* Zn6SeS2Te3 (P31m, trigonal), (0001) in-plane biaxial strain of +0.8%: PBEsol energy relative to the unstrained cell 1.105 meV/atom, mean in-plane stress, positive in tension 0.916 GPa
* ordered BiSbSe0.5Te2.5 (Cm, monoclinic): PBE+D3(BJ) lattice constant a 20.02 Å, lattice constant b 4.283 Å, lattice constant c 7.437 Å, density 7.232 g/cm³, mean distance to the nearest neighbour 2.989 Å, β of the conventional cell 96.89 °
* ordered In0.125Ga0.875Se0.875S0.125 (P3m1, trigonal), uniaxial [11-20] strain of +1%: PBE+D3(BJ) volume 25 Å³ per atom
* V13Cu3 (P4/mmm): MACE-MPA-0 (machine-learned potential) volume 13 Å³ per atom
* ordered Si0.5Ge0.5 (C2/c, monoclinic), external pressure of 0.5 GPa: PBEsol volume 21 Å³ per atom
* Hf3WSi2 (C2, monoclinic): AM05 volume 17 Å³ per atom
* ordered Hf0.5Zr0.5O2 (P-4m2, tetragonal): GW (G0W0 from PBE) calculated band gap 5.9 eV
* ordered WSe1.5Te0.5, freestanding sheet: WC calculated smallest direct gap 1.401 eV
* ordered Zr0.25Ti0.75N (R-3m, rhombohedral): GFN1-xTB (tight binding) volume 9 Å³ per atom
* A15 Nb3Si: PET-OMat-S (machine-learned potential) volume 17 Å³ per atom; vs measured: Nb3Si (Pm-3m): volume 18.79 Å³/atom (diffraction)
* ReMoO6 (Pmm2, orthorhombic), uniaxial [010] strain of -1.5%: PBEsol lattice constant a 3.770 Å, lattice constant b 7.433 Å, lattice constant c 3.816 Å, density 5.872 g/cm³, mean distance to the nearest neighbour 1.836 Å, shortest distance from Mo to its first shell of neighbours 1.759 Å
* PtNi3Ti2Si2 (Pm, monoclinic): SevenNet-l3i5 (machine-learned potential) formation energy -0.7 eV per atom